Simulation summary

According to DFT-PBE, hexagonal CsNiF3 has a maximum magnetic moment on an individual atom of 1.63 μB, a volume magnetization μ_0M of 0.25 T and an energy advantage of parallel spin alignment over the best alternative arrangement of 0.0 meV per magnetic atom. In experiments on it, the ordered moment is 2.26 μB (for Ni, neutron diffraction). In experiments on CsNiF3 (phase not stated), the saturation moment per atom is 0.12 μB (4.2 K, not the form ordering near 2.7 K).

According to r2SCAN+U, Ba4CoO5 (space group P4/nmm) has a maximum magnetic moment on an individual atom of 2.52 μB and a volume magnetization μ_0M of 0.18 T.

According to r2SCAN+U, Cu2FeVO4 (space group P21/m) has a maximum magnetic moment on an individual atom of 3.97 μB, a volume magnetization μ_0M of 0.00 T and an energy advantage of parallel spin alignment over the best alternative arrangement of -31 meV per magnetic atom.

At the DFT (r2SCAN) level, Mn6OsIr6 (space group I4/mmm) shows a maximum magnetic moment on an individual atom of 3.60 μB, a volume magnetization μ_0M of 0.00 T, an abs((N_↑ − N_↓)/(N_↑ + N_↓)) at E_F of 0.0 % and an energy advantage of parallel spin alignment over the best alternative arrangement of -375 meV per magnetic atom.

At the r2SCAN+rVV10 level, Na2Mn2P3O9N (space group P213) (remark: the magnetic order is undecided) shows a maximum magnetic moment on an individual atom of 4.22 μB, a volume magnetization μ_0M of 0.00 T and an energy advantage of parallel spin alignment over the best alternative arrangement of -13 meV per magnetic atom.

At the r2SCAN+rVV10 level, UAl3C3 (space group P63/mmc) (remark: the magnetic order is undecided) shows a maximum magnetic moment on an individual atom of 1.91 μB, a volume magnetization μ_0M of 0.34 T, an abs((N_↑ − N_↓)/(N_↑ + N_↓)) at E_F of 5 % and an energy advantage of parallel spin alignment over the best alternative arrangement of 0.0 meV per magnetic atom.

At the DFT (r2SCAN) level, MnFe4Rh2 (space group I4/mmm) shows a maximum magnetic moment on an individual atom of 3.85 μB, a volume magnetization μ_0M of 2.18 T, an abs((N_↑ − N_↓)/(N_↑ + N_↓)) at E_F of 32 % and an energy advantage of parallel spin alignment over the best alternative arrangement of 30 meV per magnetic atom.

According to DFT (r2SCAN), CoMnFeTaO6 (space group R3) has a maximum magnetic moment on an individual atom of 4.04 μB, a volume magnetization μ_0M of 0.00 T and an energy advantage of parallel spin alignment over the best alternative arrangement of -77.4 meV per magnetic atom.

At the hybrid DFT (HSE06) level, CrV(BO3)2 (space group R-3) shows a maximum magnetic moment on an individual atom of 2.51 μB, a volume magnetization μ_0M of 0.66 T and an energy advantage of parallel spin alignment over the best alternative arrangement of 4 meV per magnetic atom.

According to r2SCAN+rVV10, 3R-Gd2CBr2 has a maximum magnetic moment on an individual atom of 6.95 μB, a volume magnetization μ_0M of 1.34 T and an energy advantage of parallel spin alignment over the best alternative arrangement of 0.0 meV per magnetic atom.

According to DFT (r2SCAN), YZr2Nb2Fe8 (space group P6/mmm) (remark: the magnetic order is undecided) has a maximum magnetic moment on an individual atom of 2.78 μB, a volume magnetization μ_0M of 0.00 T, an abs((N_↑ − N_↓)/(N_↑ + N_↓)) at E_F of 0.0 % and an energy advantage of parallel spin alignment over the best alternative arrangement of -2.6 meV per magnetic atom.

According to hybrid DFT (HSE06), FeO (space group C2/c) has a maximum magnetic moment on an individual atom of 3.39 μB and a volume magnetization μ_0M of 0.00 T. Experiment gives FeO (Fm-3m) an ordered moment of 4.03 μB (for Fe, for the composition Fe₀.₉₉O, at 8 K, by neutron diffraction, on a powder).

At the DFT (r2SCAN) level, KIrCl2F4 (space group P42/mcm) shows a maximum magnetic moment on an individual atom of 0.85 μB, a volume magnetization μ_0M of 0.00 T and an energy advantage of parallel spin alignment over the best alternative arrangement of -17 meV per magnetic atom.

At the DFT (r2SCAN) level, Cs2Ni(PO4)(OH) (space group P21) (remark: the magnetic order is undecided) shows a maximum magnetic moment on an individual atom of 1.64 μB, a volume magnetization μ_0M of 0.13 T and an energy advantage of parallel spin alignment over the best alternative arrangement of 0.0 meV per magnetic atom.

According to DFT (r2SCAN), BaGdCuTe3 (space group Cmcm) has a maximum magnetic moment on an individual atom of 7.02 μB, a volume magnetization μ_0M of 0.00 T and an energy advantage of parallel spin alignment over the best alternative arrangement of -1 meV per magnetic atom.

According to DFT (r2SCAN), Ti3Ge (space group Cmcm) (remark: the magnetic order is undecided) has a maximum magnetic moment on an individual atom of 0.31 μB, a volume magnetization μ_0M of 0.00 T, an abs((N_↑ − N_↓)/(N_↑ + N_↓)) at E_F of 0.0 % and an energy advantage of parallel spin alignment over the best alternative arrangement of -1 meV per magnetic atom.